| Compound | Symmetry | System | experiment | Method | Remark | Result |
|---|---|---|---|---|---|---|
| TaSi2 | P3212 | Fe substituting for Ta, 1 in 9 | - | DFT (r2SCAN) | - | DOS within ~0.4 eV of EF 0.289 states/eV per atom |
| orthorhombic AgPt3Sb4Sr2 | C222, #21 | Ba_{Sr} center, 1 in every 6 substituted | - | OFR2 | - | DOS within ~0.4 eV of EF 0.386 states/eV per atom |
| monoclinic La2O6PdSc | C2/m, #12 | neutral V_{O} center (3-fold site), 30-site supercell | - | DFT (PBEsol) | doubtful: the average over energy may be far from the value at the Fermi level itself, and can even change the other way | DOS within ~0.4 eV of EF 0.179 states/eV per atom |
| rock-salt ScSe | Fm-3m | C substituting for Se, 1 in 16 | - | SOGGA11 | - | DOS within ~0.4 eV of EF 0.598 states/eV per atom |
| TiPo | P63/mmc | (11-20) surface, 3.7 Å film | - | hybrid DFT (HSE06) | - | DOS within ~0.4 eV of EF 0.885 states/eV per atom |
| tetragonal Hf4RhZr | P4/mmm, #123 | Y_{Hf} center (12-fold site), with 25% yttrium | - | DFT (PBEsol) | - | DOS within ~0.4 eV of EF 1.236 states/eV per atom |
| cubic Al8Ni7Rh | Fd-3m, #227 | distant dopant pair | - | hybrid DFT (HSE06) | - | DOS within ~0.4 eV of EF 0.280 states/eV per atom |
| trigonal SSb3Sc5 | P-31m, #162 | - | - | HISS | - | DOS within ~0.4 eV of EF 0.498 states/eV per atom |
| monoclinic ordered Ta0.25Nb0.75Al3 | P2/m, #10 | - | - | r²SCAN-L | - | DOS within ~0.4 eV of EF 0.172 states/eV per atom |
| rhombohedral Al7Au3Ca | R-3c, #167 | neutral V_{Al} center (9-fold site), 44-site supercell | - | DFT (r2SCAN) | - | DOS within ~0.4 eV of EF 0.368 states/eV per atom |
| triclinic C5Ge3Si4Sn4 | P1, #1 | Al_{Si} center (site 2 of 4), 1 in every 8 substituted | - | DFT (PBEsol) | - | DOS within ~0.4 eV of EF 0.128 states/eV per atom |
| Hf2N | Pnnm | neutral H interstitial, 24-atom cell | - | r²SCAN+SOC | - | DOS within ~0.4 eV of EF 0.377 states/eV per atom |
| Ta2W2S7Te | P1 | neutral W vacancy (6-fold site), 24-atom cell | - | rVV10 | doubtful: it relaxed to a cell whose proportions differ from the given one's by over 8% | DOS within ~0.4 eV of EF 0.391 states/eV per atom |
| tetragonal PdPt9Ti2 | P4/mmm, #123 | - | - | DFT (r2SCAN) | - | DOS within ~0.4 eV of EF 0.734 states/eV per atom |
| orthorhombic ReSe4Te4W3 | Imm2, #44 | As_{Se} center (next to 3 W), with 25% arsenic | - | r²SCAN+D3(BJ) | - | DOS within ~0.4 eV of EF 0.374 states/eV per atom |
| CaFe4Al8 | C2/m | - | CaFe4Al8 (I4/mmm): ordered moment 0.714 μB (for Fe, 4 K, neutron powder diffraction) | DFT (LDA) | - | DOS within ~0.4 eV of EF 0.611 states/eV per atom; near-EF spin polarization -31.43 %; largest single-site spin moment (m_max) 1.588 μ_B |
| Hf2ZrCN2 | C2/m | O substituting for N, 1 in 10 | - | DFT (PBEsol) | - | DOS within ~0.4 eV of EF 0.266 states/eV per atom |
| r-Al2Ti | - | Mn_{Al} center (next to 6 Al and 6 Ti), with 12.5% manganese | - | MN15-L | - | DOS within ~0.4 eV of EF 0.489 states/eV per atom; near-EF spin polarization -10.75 %; net spin magnetization integrated over the cell 2.885 μ_B; largest single-site spin moment (m_max) 3.897 μ_B |
| La2Pd4AuSb3 | P-4m2 | - | - | hybrid DFT (HSE06) | - | DOS within ~0.4 eV of EF 0.322 states/eV per atom |
| hexagonal InPd6Sb | P-6m2, #187 | Ga_{In} center, 1 in every 6 substituted | - | hybrid DFT (HSE06) | - | DOS within ~0.4 eV of EF 0.299 states/eV per atom |
| Fe7CoB4 | Amm2 | Cr substituting for Fe (site 2 of 5), 1 in 21 | - | DFT (PBEsol) | - | DOS within ~0.4 eV of EF 0.883 states/eV per atom; near-EF spin polarization -5.60 %; net spin magnetization integrated over the cell 33.85 μ_B; largest single-site spin moment (m_max) 1.898 μ_B |
| Mg6PtIn2 | P31m | - | - | DFT (r2SCAN) | - | DOS within ~0.4 eV of EF 0.339 states/eV per atom |
| D03 Fe3Ga | - | - | ordered moment 1.7 μB (for Fe) | vdW-DF2 | - | DOS within ~0.4 eV of EF 1.078 states/eV per atom; near-EF spin polarization -36.78 %; largest single-site spin moment (m_max) 2.374 μ_B |
| Ag4CuIn | P4/mmm | - | - | DFT (PBEsol) | doubtful | DOS within ~0.4 eV of EF 0.305 states/eV per atom |